{"compound": "orthorhombic Rh3Pt4", "space_group": "Immm", "system": "under uniaxial strain of +2.4% in the [001] direction, other dimensions fixed", "method": "PET-MAD-S 1.6 (machine-learned potential)", "E_strain [meV per atom]": 7.979, "uniaxial stress σ (positive in tension) [GPa]": 6.976}
{"compound": "rhombohedral CaYSe2", "space_group": "R-3m", "method": "r2SCAN meta-GGA", "calculated band gap [eV]": 0.00}
{"compound": "cubic TiBi", "space_group": "Pm-3m", "method": "r2SCAN meta-GGA", "D(E) averaged from about 0.2 eV below to about 0.2 eV above E_F [states/eV per atom]": 1.323, "mean carrier speed at the Fermi energy [10⁵ m/s]": 3.520}
{"compound": "monoclinic C9H14I6N2O4", "space_group": "P21", "method": "r²SCAN+D3(BJ)", "remark": "doubtful: it includes the strain energy of another functional's geometry", "ΔE_f [eV per atom]": -0.33}
{"compound": "trigonal Sr3Mg2Ag2Bi4", "space_group": "P-3m1", "method": "PET-MAD-S 1.6 (machine-learned potential)", "lowest zone-centre optic mode frequency (negative when imaginary) [1/cm]": 21.95}
{"compound": "cubic Li6PO5Br", "space_group": "F-43m", "method": "HSE06 hybrid DFT", "V/N [Å^3/atom]": 10.9}
{"compound": "tetragonal V2MoNi", "space_group": "P4/mmm", "method": "r2SCAN meta-GGA", "D(E) averaged from about 0.2 eV below to about 0.2 eV above E_F [states/eV per atom]": 1.240, "mean carrier speed at the Fermi energy [10⁵ m/s]": 2.399}
{"compound": "Ir2PtNi", "space_group": "P4/mmm", "method": "r²SCAN+rVV10", "V/N [Å^3/atom]": 13.4}
{"compound": "triclinic KSeO4", "space_group": "P-1", "method": "r2SCAN meta-GGA", "lowest zone-centre optic mode frequency (negative when imaginary) [1/cm]": 60.99}
{"compound": "rhombohedral hexaiododisilane", "space_group": "R-3", "method": "PET-OMat-S+D3(BJ) (machine-learned potential)", "V/N [Å^3/atom]": 40.6, "observed": "volume 40.90 Å³/atom (173 K, diffraction)"}
{"compound": "Y3TaO7", "space_group": "Cmcm", "system": "-1% biaxial strain in the (010) plane", "method": "r2SCAN meta-GGA", "unit-cell parameter a [Å]": 7.336, "b [Å]": 10.57, "unit cell dimension c [Å]": 7.397, "crystallographic density D_x [g cm⁻³]": 6.483, "mean nearest-neighbour distance [Å]": 2.086, "minimum first-shell distance around Ta [Å]": 1.972}
{"compound": "orthorhombic Os2Fe4GaSn", "space_group": "Amm2", "method": "MACE-MPA-0 (machine-learned potential)", "V/N [Å^3/atom]": 13.8}
{"compound": "tetragonal MnCoZn2", "space_group": "P4/mmm", "method": "PBEsol+SOC", "total magnetic moment per atom [μB/atom]": 1.07}
{"compound": "cubic Fr2NiF6", "space_group": "Fm-3m", "method": "r2SCAN meta-GGA", "V/N [Å^3/atom]": 20.7}
{"compound": "tetragonal MnAl3", "space_group": "P42/mnm", "system": "(001) biaxial strain, ε = +0.8%", "method": "PBEsol+DMFT", "largest local d moment surviving at long times in the paramagnet [μB]": 0.810, "largest instantaneous d-shell magnetic moment [μB]": 2.012, "ratio of the quasiparticle effective mass to the band mass": 1.885}
{"compound": "tetragonal In2GaPBi2", "space_group": "I-4m2", "system": "shear strain of +2.4% between the [001] and [110] directions", "method": "DFT (PBEsol)", "D(E) averaged from about 0.2 eV below to about 0.2 eV above E_F [states/eV per atom]": 0.090, "E_strain [meV per atom]": 1.345, "shear stress [GPa]": 0.576}
{"compound": "tetragonal carbon diselenide", "space_group": "P42/mnm", "system": "at 1.5 GPa", "method": "HSE06+D3(BJ)", "calculated minimum vertical band gap [eV]": 2.563}
{"compound": "Au2AgSb", "space_group": "P4/mmm", "method": "MS0", "V/N [Å^3/atom]": 18.7}
{"compound": "rhombohedral Ti2Ta5", "space_group": "R-3m", "system": "under uniaxial strain of -1% in the [11-20] direction", "method": "PET-MAD-S 1.6 (machine-learned potential)", "E_strain [meV per atom]": 0.214, "uniaxial stress σ (positive in tension) [GPa]": -0.484}
{"compound": "orthorhombic TiNiSi", "space_group": "Pnma", "system": "under uniaxial strain of +2% in the [100] direction, other dimensions fixed", "method": "r2SCAN meta-GGA", "mean nearest-neighbour distance [Å]": 2.395, "minimum first-shell distance around Si [Å]": 2.296, "longest Si bond length in the first coordination shell [Å]": 2.642}
{"compound": "orthorhombic PdPt2AgO6", "space_group": "Cmmm", "system": "(001) biaxial strain, ε = +1.6%", "method": "r2SCAN meta-GGA", "longest Ag bond length in the first coordination shell [Å]": 2.580, "out-of-plane strain ε_⊥ for the (001) orientation [%]": -1.512}
{"compound": "monoclinic C2H3AuClN", "space_group": "P21/m", "method": "TASK", "median optical transition energy [eV]": 9.882}
{"compound": "monoclinic Pt2Co3Ni2Al7", "space_group": "P2/m", "system": "shear strain of +4.5% between the [010] and [100] directions", "method": "r2SCAN meta-GGA", "total magnetic moment per atom [μB/atom]": 0.26}
{"compound": "triclinic C6H6AlIO2", "space_group": "P-1", "method": "vdW-DF2", "remark": "doubtful", "conduction-band effective mass [m_e]": 4.05}